HgZnC4N4Se4 (I-4): calculated and measured properties

### Lattice constant a
| source | value | notes |
|---|---|---|
| experiment | 11.272 Å | 293 K, diffraction |
| DFT (r2SCAN) | 11.3 Å | calculated |

### Lattice constant c
| source | value | notes |
|---|---|---|
| experiment | 4.698 Å | single crystal, 293 K, single-crystal X-ray diffraction |
| DFT (r2SCAN) | 4.88 Å | calculated |

### Volume
| source | value | notes |
|---|---|---|
| experiment | 21.32 Å³/atom | 293 K, diffraction |
| DFT (r2SCAN) | 22.25 Å³/atom | calculated |